{"compound": "ordered LiIn₀.₇₅Ga₀.₂₅", "space_group": "P4/mmm, #123", "system": "cell parameters taken from Mg₄In₃Ga", "method": "r2SCAN", "density of states within about 0.2 eV of the Fermi level [states/eV per atom]": 0.327}
{"compound": "calcium platinum nickel silicide (CaPtNiSi₂)", "space_group": "I4̄m2, #119", "method": "optB88-vdW+SOC", "density of states within about 0.2 eV of the Fermi level [states/eV per atom]": 0.570}
{"compound": "tetra-auricupride (AuCu)", "system": "+2% [100] uniaxial strain", "method": "r2SCAN+SOC", "density of states within about 0.2 eV of the Fermi level [states/eV per atom]": 0.280, "mean Fermi velocity [10⁵ m/s]": 9.816, "uniaxial stress, positive in tension [GPa]": 0.309}
{"compound": "silver arsenide (Ag₃As)", "space_group": "Pmmn, #59", "method": "PBEsol", "density of states within about 0.2 eV of the Fermi level [states/eV per atom]": 0.254, "shear modulus (Hill average) [GPa]": 23.17, "Young's modulus (Hill average) [GPa]": 64.92, "Poisson's ratio (Hill average)": 0.401, "longitudinal speed of sound in a polycrystal [km/s]": 3.804, "transverse speed of sound in a polycrystal [km/s]": 1.547}
{"compound": "intermetallic TiRhIrIn", "space_group": "F4̄3m, #216", "method": "LDA", "density of states within about 0.2 eV of the Fermi level [states/eV per atom]": 0.932, "mean Fermi velocity [10⁵ m/s]": 2.564}
{"compound": "intermetallic InScCu₄", "space_group": "F4̄3m, #216", "method": "r2SCAN", "density of states within about 0.2 eV of the Fermi level [states/eV per atom]": 0.098}
{"compound": "magnesium zirconium nitride (Mg₂ZrN₂)", "space_group": "P3̄m1, #164", "method": "WC", "density of states within about 0.2 eV of the Fermi level [states/eV per atom]": 0.247}
{"compound": "lithium ruthenium bismuth oxide (LiRuBi₂O₆)", "space_group": "R3, #146", "method": "LDA", "remark": "not the ground state", "density of states within about 0.2 eV of the Fermi level [states/eV per atom]": 0.556, "spin polarisation near the Fermi level [%]": -6.71, "largest spin moment on one atom [μB]": 0.744}
{"compound": "hafnium titanium carbide (Hf₂TiC₃)", "space_group": "I4/mmm, #139", "system": "cell parameters taken from Ta₂TiC₃", "method": "r2SCAN", "density of states within about 0.2 eV of the Fermi level [states/eV per atom]": 0.116}
{"compound": "iron boride (FeB)", "space_group": "Cmcm, #63", "system": "+2.25% shear deformation between [100] and [001]", "observed": "unstrained FeB (Pnma): ordered moment = 1.1 μB (for Fe, 4 K, magnetisation)", "method": "r2SCAN", "density of states within about 0.2 eV of the Fermi level [states/eV per atom]": 0.470, "mean Fermi velocity [10⁵ m/s]": 3.865, "spin polarisation near the Fermi level [%]": -48.57, "largest spin moment on one atom [μB]": 2.046, "energy relative to the unstrained cell [meV/atom]": 2.699, "shear stress [GPa]": 4.724}
{"compound": "ordered Mg₀.₅Zn₀.₅Rh", "space_group": "Fm3̄m, #225", "system": "cell parameters taken from MgRh₂Si", "method": "r2SCAN+SOC", "density of states within about 0.2 eV of the Fermi level [states/eV per atom]": 0.582, "mean Fermi velocity [10⁵ m/s]": 5.982}
{"compound": "Nb5Pd", "space_group": "Cmmm", "system": "-1% biaxial strain in the (010) plane", "method": "r2SCAN+D3(BJ)", "density of states within about 0.2 eV of the Fermi level [states/eV per atom]": 0.810, "energy relative to the unstrained cell [meV/atom]": 3.116, "mean in-plane stress, positive in tension [GPa]": -2.814}